Computed values

Ba15TmHf16O48 (Cm) / r2SCAN0 / average volume per atom 14.3 Å³ per atom
Ti2VPd (P4/mmm) / DFT-r2SCAN / average volume per atom 15.4 Å³ per atom
cubic RhZn (Pm-3m) / DFT-r2SCAN / average volume per atom 13.3 Å³ per atom
hexagonal HoAuIn (P-62m) / DFT-r2SCAN / average volume per atom 22.4 Å³ per atom [measured: volume 22.02 Å³/atom (diffraction)]